When a sheet of MoSe2 (+0.5% uniaxial strain in its plane, at right angles to a shortest lattice vector) is calculated with DFT-PBEsol (remark: without LO-TO splitting), the top zone-centre optical mode is 355 cm-1.

We ran WC on fluorite zirconia (pressure: 7.5 GPa) and found that its electron effective mass is 0.73 m₀.

When CdMgSTe in P3m1 (+3% equibiaxial strain in (0001), other strain components zero) is calculated with PBE+D3(BJ), the computed minimum direct band gap is 0.685 eV.

We ran GW (G0W0 from PBEsol) on cubic GeTe in Fm-3m (remark: doubtful: the gap is so narrow that the bands may be crossed or inverted) and found that its computed band-gap energy is 0.1 eV. Measurements on GeTe (R3m) find an optical gap of 0.8 eV (crystalline, approximate absorption edge, probably Burstein-shifted above the true gap).

When Pb4SSe3 in P4/mmm (-3% uniaxial strain along [001]) is calculated with DFT-PBEsol (remark: doubtful), the strain energy is 12.67 meV per atom.

When Nb2TaSrO6 in Amm2 (-3% (100) biaxial strain) is calculated with DFT (LDA), the atomic volume is 12 Å3/atom.

We ran PET-MAD-S 1.6 (machine-learned potential) on stishovite (silica) in P4_2/mnm and found that its C44 is 256.1 GPa. In experiments on it, the C44 is 252 GPa (stishovite (rutile structure), 298 K).

We ran DFT-PBE on In3AlAs4 in P-43m (same cell size and shape as AlIn3P4) (remark: without LO-TO splitting) and found that its top zone-centre optical mode is 368 cm-1.

We ran RPBE on WC-type NbN in P-6m2 and found that its atomic volume is 11 Å3/atom. Measurements on NbN (P-6m2) find a volume of 10.44 Å³/atom (diffraction).

We ran DFT (LDA) on ZnGeO2 in C2/m and found that its computed minimum direct band gap is 1.330 eV.

When NiZrGe2Si2 in C2 (same cell size and shape as TiNiGe2Si2) is calculated with DFT-PBE, the D(E) averaged from about 0.2 eV below to about 0.2 eV above EF is 0.478 states/eV per atom.

When orthorhombic magnesium silicon nitride in Pna2_1 (+2.4% uniaxial deformation along [010]) is calculated with DFT-PBEsol, the lattice parameter a is 5.222 Å, the b is 6.627 Å, the c is 4.961 Å, the calculated density is 3.111 g cm⁻³, the mean NN distance is 1.832 Å and the shortest center-to-vertex distance in the N coordination polyhedron is 1.743 Å. When MgSiN2 (Pna21) is measured, a = 5.282, b = 6.459, c = 4.986 Å (293 K, powder XRD, on the paper's own axes). When unstrained MgSiN2 (Pna21) is measured, the density is 3.12 g/cm³ (X-ray density, X-ray powder diffraction).